Simulation summary

ZrHfS2Se2, 2D form / optB88-vdW (remark: doubtful) / ionization potential: 6.10 eV
hafnium ruthenium titanium oxide (HfRuTi2O8) (P2, no. 3) / DFT (PBE) / volume: 12.4 Å³ per atom
silver thioaluminate (P3m1, no. 156), [1-100] axis strained uniaxially by +2% / DFT (r2SCAN) / energy relative to the unstrained cell: 2.266 meV/atom / uniaxial stress, positive in tension: 1.898 GPa
In4P3N (P-43m, no. 215) / PET-OMAD-S (machine-learned potential) / volume: 22.6 Å³ per atom
rutile-type zirconium(IV) oxide / DFT (r2SCAN) (remark: doubtful) / mean electron mass: 0.82 electron masses
Ga6AsSb5 (Cm), -1% biaxial strain in the (001) plane / DFT (PBEsol) / volume: 27.1 Å³ per atom
Sn3Se4Te2 (P-3m1, no. 164), -2% isotropic strain within the (0001) plane / PBE+D3(BJ) / strain normal to the (0001) plane: 2.112 %
silver gallium disulfide (Pmn2_1, no. 31), fixed InGaS2 cell / hybrid DFT (HSE06) / theoretical band gap: 0.96 eV [experiment: unstrained AgGaS2 (I-42d): band gap = 2.73 eV]